Calculated properties

compound  space group  system  method  remark  cell volume per atom [Å³/atom]  measured
WAu2Ni2  C2/m  -  MACE-MPA-0 (machine-learned potential)  -  14.6  -
Cd5ZnS2Te4  Cm  +3% biaxial strain in the (001) plane  Stillinger-Weber (force field)  -  30.9  -
B2 TiRu  Pm-3m  -0.75% uniaxial strain along [111]  SCAN  -  14.1  unstrained TiRu (Pm-3m): volume = 14.47 Å³/atom (diffraction)
Ba4CuAgSc2O8  I4/mmm  -  r²SCAN  -  19.1  -
NaAgH2S2  Pm  -  GGA-PBEsol  -  17.2  -
MoAg2  Cmcm  -  N12  -  16.6  -
MgV2O4  Cmcm  -  GGA-PBEsol  -  9.3  MgV2O4 (Fd-3m): volume = 10.66 Å³/atom (diffraction)
Heusler TiNi2Ga  Fm-3m  -  r²SCAN  -  12.4  volume = 12.71 Å³/atom (diffraction)
Mn2CoGa  P4/mmm  -  GGA-PBEsol  -  12.2  -
Pd2B  Pnnm  +0.75% biaxial strain in the (001) plane  r²SCAN  -  12.8  unstrained Pd2B (Pnnm): volume = 12.47 Å³/atom (diffraction)
PtRu5Al6  Cmmm  -  MACE-MPA-0 (machine-learned potential)  -  13.7  -
NbCoSe2  P-4m2  +3.6% biaxial strain in the (001) plane  vdW-DF-cx  -  21.1  -
Nb4Co3Ni3Cu2  Pm  -0.8% biaxial strain in the (001) plane  r²SCAN  -  12.6  -
NiSi  Pmmn  -  MACE-MPA-0 (machine-learned potential)  doubtful: it relaxed to a cell whose proportions differ from the given one's by over 8%  11.5  NiSi (Pnma): volume = 12.15 Å³/atom (diffraction)
V4Pd4AgAu3  C2  -  r²SCAN  doubtful  15.4  -
YPd6Sb  P4/mmm  -  PET-MAD-S 1.6 (machine-learned potential)  -  16.7  -
Be5Fe  F-43m  +3% uniaxial strain along [001]  LDA  -  8.0  -
CsCuF3  P4/mbm  -  HSE  -  17.1  -
YRu3AlSn  P63/mmc  +2.4% biaxial strain in the (0001) plane  GGA-PBEsol  -  18.4  -
ordered Mn3Si0.5Ge0.5C  I-42m  -  r²SCAN  -  11.5  -
MnNi7  I4/mmm  -  PET-OMat-S (machine-learned potential)  -  11.0  -
ordered Co2AlSi1.5Ge0.5  Cm  at 15 GPa  r²SCAN  -  11.5  -
TiCuAl2  P4/mmm  -  MACE-MPA-0 (machine-learned potential)  doubtful: it relaxed to a cell whose proportions differ from the given one's by over 8%  14.5  -
VNi  P4/mmm  +1% uniaxial strain along [001]  r²SCAN  -  11.7  -
AuAg  I41/amd  started as Fddd  GGA-PBEsol  -  16.8  -
C3H12AlN  R3m  at 2 GPa  r2SCAN+D3(BJ)  -  8.1  -
Cr2GaC MAX phase  P63/mmc  +2% uniaxial strain along [0001]  TM  -  10.9  -
TiNbMoCu  Pmmm  +0.5% biaxial strain in the (001) plane  vdW-DF2  -  16.8  -
Y2LuScS6  C2/m  -  GGA-PBEsol  -  20.7  -
MoCo5  Cmmm  -3% biaxial strain in the (100) plane  GGA-PBEsol  -  10.5  -
CeCoNiAs2  P4/nmm  -2.4% uniaxial strain along [110]  r²SCAN  -  15.8  -
C5H11NO2  P21/c  at 6 GPa  MACE-MPA-0+D3(BJ) (machine-learned potential)  -  7.2  C5H11NO2 (P21/c) at ambient pressure: volume = 8.79 Å³/atom (100 K, diffraction)